DFT results

* tetragonal ordered ZnS$_{0.8}$Te$_{0.2}$ (I-4m2, #119), -4.5% biaxial strain in the (001) plane: SevenNet-l3i5 (machine-learned potential) energy relative to the unstrained structure 20.88 meV per atom, mean biaxial stress (tension positive) -3.522 GPa
* tetragonal GeBiSbSe$_{4}$ (I-4m2, #119): DFT-PBEsol a-axis length 5.708 Å, cell length c 11.17 Å, mass density 6.566 g/cm3, average nearest-neighbour interatomic distance 2.808 Å
* cubic perovskite lead titanate, at 8 GPa: GLLB-SC effective mass of electrons 0.83 m₀
* tetragonal zirconium germanate (ZrGeO$_{4}$) (I-4m2, #119): DFT-r2SCAN (remark: doubtful) direction-averaged hole mass m$_{h}$ (harmonic mean) 5.138 m₀
* rhombohedral ordered In$_{0.75}$Ga$_{0.25}$P$_{0.75}$As$_{0.25}$ (R3m, #160), -1% biaxial strain in the (0001) plane: GFN1-xTB (tight binding) cell volume per atom 25.3 Å³ per atom
* Cd2Zn2S3Se (R3m): DFT-r2SCAN a-axis length 4.005 Å, cell length c 80.08 Å, mass density 4.755 g/cm3, average nearest-neighbour interatomic distance 2.429 Å, minimum first-shell coordination distance d$_{min}$ of Cd 2.510 Å, largest Cd–ligand distance in the first coordination shell 2.619 Å
* Na3BiO4 (I-42m): DFT-PBE effective mass of electrons 0.52 m₀
* Ta2Nb3C5 (P-6m2): DFT-PBEsol formation energy from the elements -0.23 eV/atom
* FeCo2Si (Fm-3m): PET-OMat-S (machine-learned potential) cell volume per atom 11.1 Å³ per atom
* orthorhombic Na$_{5}$In$_{3}$O$_{4}$ (Pmm2, #25), +0.5% uniaxial strain along [010]: DFT-r2SCAN (remark: doubtful) density of states within about 0.4 eV of the Fermi energy 0.117 states/eV per atom
* rhombohedral Ge$_{13}$Si (R3m, #160), -3% biaxial strain in the (10-10) plane: PBEsol0 theoretical direct gap E$_{g}$,dir 1.151 eV
* rhombohedral ordered PbS$_{0.2}$Se$_{0.4}$Te$_{0.4}$ (R3m, #160), -1.2% biaxial strain in the (0001) plane: GFN1-xTB (tight binding) energy relative to the unstrained structure 1.799 meV per atom, mean biaxial stress (tension positive) -0.889 GPa
* cubic InNiPtMn (F-43m, #216): DFT-PBE density of states within about 0.2 eV of the Fermi energy 0.590 states/eV per atom, mean Fermi speed 5.403 10⁵ m/s, spin polarization ratio near the Fermi energy -29.34 %, largest local magnetic moment (spin contribution) 3.691 Bohr magnetons
* trigonal ordered W$_{0.5}$Mo$_{0.5}$Al$_{5}$ (P312, #149), +1% uniaxial strain along [11-20]: MACE-MPA-0 (machine-learned potential) cell volume per atom 15.2 Å³ per atom
* Li3Na (Fm-3m): DFT (LDA) cell volume per atom 22.5 Å³ per atom
* titanium nitride (TiN), at 10 GPa: DFT-PBE cell volume per atom 9.3 Å³ per atom [measured: TiN (Fm-3m) at ambient pressure: volume = 9.49 Å³/atom (diffraction)]
* Ba3ZrTi2O9 (Pmm2), -2% uniaxial strain along [001]: DFT-r2SCAN effective mass of electrons 0.87 m₀
* orthorhombic Al$_{2}$CuAg (Pmm2, #25): DFT-r2SCAN cell volume per atom 14.9 Å³ per atom
* orthorhombic ordered Hf$_{0.5}$Zr$_{0.5}$GeO$_{4}$ (C222, #21): SevenNet-l3i5 (machine-learned potential) K$_{0}$ 164 GPa
* rhombohedral ordered Ge$_{0.2}$Si$_{0.8}$ (R-3m, #166): DFT-PBE formation energy from the elements 0.01 eV/atom
* trigonal Sn$_{3}$Ag$_{5}$Ni$_{4}$ (P3m1, #156): MACE-MPA-0 (machine-learned potential) cell volume per atom 16.5 Å³ per atom
* triclinic TaYBr$_{7}$Cl (P1, #1), +2.4% biaxial strain in the (100) plane: PBE+D3(BJ) (remark: doubtful) effective mass of electrons 1.91 m₀
* tetragonal lanthanum aluminate (LaAlO$_{3}$) (I4/mcm, #140): DFT-HSE06 theoretical direct gap E$_{g}$,dir 5.054 eV [measured: LaAlO3 (perovskite, R-3c): band gap = 5.6 eV]
* tetragonal barium calcium tungstate (Ba$_{2}$CaWO$_{6}$) (I4/m, #87): PET-OMat-S (machine-learned potential) cell volume per atom 15.5 Å³ per atom [measured: volume = 14.76 Å³/atom (diffraction)]